With AM05, we obtain for Ge substituting for Si (next to 2 Pd, 5 Si, 2 Ti and 3 Zr) in Zr2TiPdSi4 (Pm) (6.25% Ge) a density of states within about 0.4 eV of the Fermi level of 0.454 states/eV per atom. Calculations on tetragonal TiTa₂Nb₂N₅ (I4/mmm) with DFT-r2SCAN yield a density of states within about 0.4 eV of the Fermi level of 0.435 states/eV per atom. Calculations on L10 FePt (with +1.6% equibiaxial strain applied parallel to (001)) with revPBE yield a density of states within about 0.4 eV of the Fermi level of 0.760 states/eV per atom, a spin polarisation near the Fermi level of -49.47 % and a largest spin moment on one atom of 2.983 μB. Measurements on FePt (P4/mmm) find an ordered moment of 2.8 μB (for Fe, by neutron diffraction, on a bulk sample). Calculations on Ta_{Re} in cubic ReO₃ (Pm3̄m) (with 11.1% tantalum) with DFT-PBEsol (remark: doubtful: the k-mesh, or the interpolation on it, may be too coarse) yield a density of states within about 0.4 eV of the Fermi level of 0.227 states/eV per atom. With rev-vdW-DF2, we obtain for Bi_{Ta} in rhombohedral TaW₂N₃ (R32) ((0001)-oriented, in-plane biaxial strain of +2%, 1 of 4 sites doped) a density of states within about 0.4 eV of the Fermi level of 0.436 states/eV per atom. Calculations on orthorhombic Mn₂InB₂ (Cmmm) with revTPSS yield a density of states within about 0.4 eV of the Fermi level of 0.647 states/eV per atom. Calculations on tetragonal CaPd₂P₂ (I4/mmm) with DFT-PBEsol yield a density of states within about 0.4 eV of the Fermi level of 0.369 states/eV per atom. With DFT-PBE, we obtain for Pb_{Hf} in tetragonal HfZr₂N₃ (I4/mmm) (1 of 5 replaced) a density of states within about 0.4 eV of the Fermi level of 0.317 states/eV per atom. With DFT-r2SCAN, we obtain for hcp Sr a density of states within about 0.4 eV of the Fermi level of 1.325 states/eV per atom. With DFT-PBEsol, we obtain for tetragonal Ag₂CuAl₉ (P4/mmm) a density of states within about 0.4 eV of the Fermi level of 0.365 states/eV per atom. With DFT (LDA), we obtain for neutral v_{Al} (next to 7 Al and 5 Ni) in monoclinic Ni₃Al₅ (C2/m) (32-atom supercell) a density of states within about 0.4 eV of the Fermi level of 0.425 states/eV per atom. With r2SCAN+SOC, we obtain for tetragonal TaW₃Si₈ (P4/mmm) a density of states within about 0.4 eV of the Fermi level of 0.208 states/eV per atom. Calculations on As_{S} (next to 2 Mo and 1 Sn) in orthorhombic SnMoS₄ (Pmmn) (1 of 16 replaced) with optB88-vdW yield a density of states within about 0.4 eV of the Fermi level of 0.369 states/eV per atom. With r2SCAN+rVV10, we obtain for Ga substituting for Si (next to 3 Hf and 6 Rh) in Hf3Rh3Si2Ge (P3) (1 in 6) a density of states within about 0.4 eV of the Fermi level of 0.508 states/eV per atom. With DFT-r2SCAN, we obtain for Ni3Sn-type Mn₃Sn a density of states within about 0.4 eV of the Fermi level of 0.745 states/eV per atom, a spin polarisation near the Fermi level of -49.18 % and a largest spin moment on one atom of 3.757 μB. Measurements on it find an ordered moment of 3 μB (hexagonal, AB-stacked breathing kagome, for Mn, neutron diffraction). Calculations on S_{Te} (next to 3 Ta) in trigonal TaWSe₂Te₂ (P3m1) (1 of 8 replaced) with DFT (LDA) (remark: doubtful) yield a density of states within about 0.4 eV of the Fermi level of 0.362 states/eV per atom. With DFT-PBE, we obtain for Pt_{Ni} in pyrite-type NiS₂ (Pa3̄) (1 of 8 replaced) a density of states within about 0.4 eV of the Fermi level of 0.707 states/eV per atom, a net spin moment of the cell of 0.000 μB and a largest spin moment on one atom of 0.000 μB. Calculations on RuRhAgAl (F-43m) with LAK yield a density of states within about 0.4 eV of the Fermi level of 1.015 states/eV per atom. With DFT-PBEsol, we obtain for Sb substituting for Ta (site 2 of 3) in TaVN2 (P-6) (16.7% Sb) a density of states within about 0.4 eV of the Fermi level of 0.263 states/eV per atom. Calculations on Sb substituting for Mo in NbMoCN (R3m) (1 in 7) with DFT-PBE yield a density of states within about 0.4 eV of the Fermi level of 0.340 states/eV per atom. With DFT-PBEsol, we obtain for Se_{N} in tetragonal FeN (I4̄m2) (biaxial ε_∥ = +2.4% on (001), 25% Se) a density of states within about 0.4 eV of the Fermi level of 0.862 states/eV per atom. With DFT-PBEsol, we obtain for neutral v_{O} (4-fold site) in trigonal Cu₂CdSnO₄ (P312) (24-atom supercell) (remark: doubtful) a density of states within about 0.4 eV of the Fermi level of 0.142 states/eV per atom. Calculations on γ′-NbCo₃ with DFT-PBE yield a density of states within about 0.4 eV of the Fermi level of 1.039 states/eV per atom. With DFT-r2SCAN, we obtain for a neutral Sn vacancy in SnGe (Fmmm) (under +3% of biaxial strain in the (001) plane, 36-atom cell) a density of states within about 0.4 eV of the Fermi level of 0.439 states/eV per atom.